Calculated properties

Crystal	Symmetry	Case	Functional	Remark	Result	expt.
In6TeS5	-	atomically thin sheet	HSEsol	doubtful: it includes the strain energy of another functional's geometry	mixing energy relative to isostructural InTe and InS sheets 8.772 meV/atom	-
GaAlO3	R3c	-	LDA	-	computed minimum direct band gap 3.661 eV	GaAlO3 (alloy, R-3c): band gap = 6.45 eV (film, XPS energy-loss onset)
lautite (CuAsS)	Pnma	neutral interstitial As (As_{i}), supercell size: 24 atoms, reference: pure elements	PBE	-	E_form 2.0 eV	-
ordered Al0.75Ga0.25As	Cm	-	SCAN	doubtful: it includes the strain energy of another functional's geometry	E_mix (ref. GaAs and AlAs, both P63mc) 2.484 meV/atom	-
CuIn3Y4	Im-3m	-	WC	doubtful: it includes the strain energy of another functional's geometry	E_mix (ref. YCu and YIn, both Pm-3m) 40.37 meV/atom	-
InTl (110) surface	Imma	5.6 Å thick	PBE	-	nearest-neighbor distance averaged over all atoms 3.292 Å; film thickness (nucleus to nucleus) 3.767 Å; closest atom–atom distance 3.167 Å	-
TiGe3O8	Immm	-	LAK	doubtful: it includes the strain energy of another functional's geometry	E_mix (ref. GeO2 and TiO2, both P42/mnm) 24.80 meV/atom	-
Hf5SiN8	F-43m	Al-for-Hf substitution (AlHf) (6-fold site), 10% Al doping	PBEsol	-	cell length a 8.745 Å; average bond length at the dopant site (6 nearest neighbors) 2.125 Å; per-atom volume change ΔV/V_0 -1.895 %	-
ordered Ge1.5Si1.5N4	R-3m	-	SevenNet-0 (machine-learned potential)	-	heat of formation -0.5 eV atom⁻¹	-
corundum-type titanium(III) oxide	R-3c	Zr-for-Ti substitution (ZrTi), 25% Zr doping	PBE	-	cell length a 5.218 Å; c 14.24 Å; average bond length at the dopant site (6 nearest neighbors) 2.152 Å; per-atom volume change ΔV/V_0 6.105 %	-
ferrous chloride (FeCl2)	P4_2/mnm	(100) face, 5.9 Å thick	PBE	not the ground state	magnetic moment per atom 1.3 Bohr magnetons per atom	-
hexagonal yttrium oxide (11-20) surface	P-3m1	11.0 Å thick	r2SCAN+D3(BJ)-ATM	-	ionization potential (IP) 4.4 eV	-